Computed values

Crystal, Space group, System, experiment, Method, Remark, Result
(010)-oriented zirconium titanate surface, "Pc, #7", d_slab = 5.0 Å, -, GGA-PBEsol, -, conduction band minimum below the vacuum level 4.4 eV
yttrium monochloride, "R-3m, #166", "isolated sheet, 1L", -, rev-vdW-DF2, -, DOS within ~0.2 eV of EF 1.628 states/eV per atom
YAgTe2, P-421m, -, -, GGA-PBE, doubtful: it includes the strain energy of another functional's geometry, ΔEf -0.9 eV atom⁻¹
(10-10)-oriented wurtzite boron nitride surface, -, d_slab = 11.0 Å, -, GGA-PBEsol, -, average nearest-neighbor distance 1.510 Å; slab thickness d between the centres of the outermost atoms 9.419 Å; shortest interatomic distance 1.390 Å
ZrGeSb, P4/nmm, "(100) surface, 9.5 Å film", -, SevenNet-0 (machine-learned potential), -, surface energy 1.1 J m⁻²
(110)-oriented B1 calcium monoselenide surface, -, d_slab = 8.4 Å, CaSe (Fm-3m): electron affinity 2.32 eV (temperature dependence of conductivity and thermionic emission), HSE, -, conduction band minimum below the vacuum level 2.2 eV
(11-20)-oriented KYS2 surface, "R-3m, #166", d_slab = 6.1 Å, -, r²SCAN, -, average nearest-neighbor distance 2.776 Å; slab thickness d between the centres of the outermost atoms 4.500 Å; shortest interatomic distance 2.591 Å
Cd2Zn2S3Se, "Pm, #6", -, -, PET-OMat-S (machine-learned potential), -, compression modulus 56 GPa
3R-moly disulfide, "R3m, #160", "isolated sheet, 4-layer", -, PET-OMat-S+D3(BJ) (machine-learned potential), -, cleavage energy 0.5 J m⁻²
(001)-oriented Hf2Au surface, "I4/mmm, #139", d_slab = 5.8 Å, -, LDA, -, WF 4.2 eV
A15 Ti3Sb, -, "neutral antimony vacancy (V_Sb), 32-site supercell, μ_Ti at the Ti-rich limit", -, GGA-PBEsol, -, ΔEf 3.1 eV
HfZrGe2O8, I-4, "Ga substituting for Ge (site 2 of 2), 1 in 4", -, GGA-PBEsol, -, net spin magnetization integrated over the cell 1 μB; maximum atom-resolved spin moment 0.099 μB
Ti3NbC2, "Imm2, #44", "neutral titanium vacancy (V_Ti) (site 1 of 3), 24-atom supercell, referenced to the pure elements", -, PET-OMAD-S (machine-learned potential), -, ΔEf 4.6 eV
Be2YN2Br, P-6m2, "(11-20) surface, 9.4 Å film", -, PET-OMat-S (machine-learned potential), "doubtful: the cells may differ in a second way, such as a distortion that only some of them made, so their differences needn't come from the stated change", surface energy -0.8 J m⁻²
Nb2CN, "P4/mmm, #123", -, -, rSCAN, doubtful, DOS within ~0.4 eV of EF 0.444 states/eV per atom
PtPdZn2, Cmcm, "(010) surface, 8.1 Å film", -, GGA-PBEsol, -, average nearest-neighbor distance 2.597 Å; slab thickness d between the centres of the outermost atoms 6.193 Å; shortest interatomic distance 2.570 Å
In2GaSb3, Imm2, "(010) surface, 13.8 Å film", -, PW91, -, valence band maximum below the vacuum level 4.4 eV
layered hexagonal AlN, P63/mmc, "neutral Li interstitial, 32-atom cell", "undoped AlN (hexagonal): band gap 6.2 eV (300 K, direct)", LDA, -, computed largest energy gap near the Fermi level 3.275 eV; computed energy of the lowest unoccupied state relative to the highest occupied state 0.000 eV
Al6AsP5, "Cm, #8", -, -, GFN1-xTB (tight binding), -, cell volume per atom 21 Å^3/atom
Bi2Sb2Se3Te2S, "Cm, #8", -, -, HSE, doubtful: it includes the strain energy of another functional's geometry, "E_mix (ref. Bi2Sb2Se3Te3 and Bi2Sb2Se3S3, both Cm) 18.46 meV/atom"
WTiMo2Te8, Cm, "Bi substituting for Te (site 2 of 4), 1 in 16", -, rVV10, "doubtful: the average over energy may be far from the value at the Fermi level itself, and can even change the other way", DOS within ~0.4 eV of EF 0.450 states/eV per atom
BaPtSb, "P-6m2, #187", "bismuth replacing antimony (Bi_Sb), 1/8 substitution", -, GGA-PBEsol, -, ΔE_sub 0.6 eV
HfTaSe4, -, "bismuth replacing selenium (Bi_Se) (next to 2 Hf and 1 Ta) in a sheet, dopant: Bi, 12.5%", -, r²SCAN, -, DOS within ~0.4 eV of EF 0.368 states/eV per atom
PtCu4, "Immm, #71", -, -, r²SCAN, -, DOS within ~0.2 eV of EF 0.344 states/eV per atom
(001)-oriented LaNiBN surface, "P4/nmm, #129", d_slab = 14.7 Å, "bulk LaNiBN (P4/nmm): band gap 0 eV (a metal, no gap)", r²SCAN, -, computed energy band gap 0.0 eV
As4Se3S3, -, isolated sheet, -, GGA-PBEsol, -, electron effective mass m* 0.89 m₀
B2 CoFe, Pm-3m, "(110) surface, 5.9 Å film", -, GGA-PBEsol, -, WF 5.0 eV
Al3Sn, I4/mmm, "(100) surface, 10.6 Å film", -, GGA-PBE, -, WF 4.0 eV
(100)-oriented TiWNi4 surface, "C2/m, #12", d_slab = 3.9 Å, -, WC, doubtful: it includes the strain energy of another functional's geometry, surface energy 3.3 J m⁻²
Ga2TeSe, R3m, -, -, LDA, doubtful: it includes the strain energy of another functional's geometry, ΔEf -0.4 eV atom⁻¹
rhombohedral LaAlO3, R-3c, -, band gap 5.6 eV (perovskite), GGA-PBEsol, -, computed largest energy gap near the Fermi level 3.938 eV; computed energy of the lowest unoccupied state relative to the highest occupied state 3.938 eV
ReSTe, I-4m2, -, -, HSE, -, computed largest energy gap near the Fermi level 0.542 eV; computed energy of the lowest unoccupied state relative to the highest occupied state 0.542 eV